Computed values

## bcc Fe in Im$\bar{3}$m, cubic, (110) surface plane, 17.7 Å thick film
DFT-PBE results
remark: doubtful: it includes the strain energy of another functional's geometry
surface energy: 2.66 J m-2
expt.: Fe (Im-3m): mean surface energy 1.95 J/m² (in ultra high vacuum or helium)

## Si$_{3}$CGe$_{2}$ in I$\bar{4}$m2, tetragonal
PET-OMat-S (machine-learned potential) results
formation energy per atom: 0.27 eV atom⁻¹

## GaAl$_{3}$B$_{2}$As$_{5}$P in Cm, monoclinic
DFT-PBE results
mean nearest-neighbor distance d$_{NN}$(P): 2.049 angstrom
mean nearest-neighbor distance d$_{NN}$(As): 2.205 angstrom

## Mo2AsP in Pmn21
DFT-PBE results
unit-cell edge length a: 3.310 angstrom
b: 5.899 angstrom
c-axis lattice parameter: 6.364 angstrom
ρ$_{calc}$: 7.959 g/cm³
average nearest-neighbor distance ⟨d$_{NN}$⟩: 2.488 angstrom
minimum interatomic distance: 2.451 angstrom

## BaSrZrSnO$_{6}$ in I$\bar{4}$, tetragonal
rigid-ion Morse (force field) results
remark: doubtful
polycrystalline shear modulus in the Voigt-Reuss-Hill approximation: 94.17 GPa
polycrystalline Young's modulus (Hill): 235.8 GPa
largest normal-mode wavenumber at the simulation cell's Brillouin-zone center: 902.9 cm^-1
Poisson's ratio (Hill): 0.252
aggregate compressional wave velocity V$_{P}$: 6.756 km s⁻¹
aggregate shear-wave velocity V$_{S}$: 3.889 km s⁻¹

## IrSi in P2$_{1}$3, cubic, (001) surface plane, 7.1 Å thick film
hybrid DFT (HSE06) results
remark: doubtful: the step to a band edge, which was taken from another method's bands, may not hold here
work function Φ: 4.81 eV
expt.: IrSi (Pnma): work function 5.08 eV (photoemission in UHV)

## In$_{2}$AlGa$_{2}$As$_{4}$Sb in Cm, monoclinic
DFT (r2SCAN) results
directionally averaged hole effective mass (harmonic mean): 0.103 m0
alloy formation enthalpy from the Cm parent compounds In$_{2}$Ga$_{3}$As$_{4}$Sb and In$_{2}$Al$_{3}$As$_{4}$Sb: 0.216 meV atom⁻¹

## La$_{2}$Ni$_{2}$In in P4/mbm, tetragonal, (101) surface plane, 5.2 Å thick film
PET-OMat-S (machine-learned potential) results
surface energy: 0.83 J m-2

## NaLiCl$_{2}$ in P4/mmm, tetragonal
DFT-PBEsol results
remark: doubtful
softest optical mode frequency at q = 0 (negative if unstable): 74.48 cm^-1

## TiSi2-type TiGe$_{2}$, (100) surface plane, 6.2 Å thick film
DFT (r2SCAN) results
work function Φ: 4.06 eV

## HfSnGe$_{4}$Si$_{2}$O$_{16}$ in C2/m, monoclinic
MACE-MPA-0 (machine-learned potential) results
polycrystalline shear modulus in the Voigt-Reuss-Hill approximation: 126.7 GPa
polycrystalline Young's modulus (Hill): 317.6 GPa
largest normal-mode wavenumber at the simulation cell's Brillouin-zone center: 809.7 cm^-1
alloy formation enthalpy from the P2/m parent compounds SnGe$_{2}$SiO$_{8}$ and HfGe$_{2}$SiO$_{8}$: 2.114 meV atom⁻¹
Poisson's ratio (Hill): 0.254
aggregate compressional wave velocity V$_{P}$: 7.834 km s⁻¹

## ThAgPO in P4/nmm, (100) surface, 4.0 Å film
DFT-PBEsol results
CBM depth below vacuum: 3.86 eV

## monoclinic Sc$_{2}$O$_{3}$, (100) surface plane, 10.8 Å thick film
DFT-PBEsol results
E$_{vac}$ − E$_{VBM}$: 5.91 eV

## Al$_{3}$GaAs$_{2}$Sb$_{2}$ in P3m1, trigonal
DFT (LDA) results
remark: doubtful: the gap is so narrow that the bands may be crossed or inverted
calculated electronic band gap: 0.05 eV

## NbW$_{2}$Si$_{6}$ in C2/m, monoclinic
MACE-MPA-0 (machine-learned potential) results
formation energy per atom: -0.41 eV atom⁻¹

## TaWMo in P3m1, trigonal, (11$\bar{2}$0) surface plane, 11.3 Å thick film
DFT-PBEsol results
work function Φ: 4.73 eV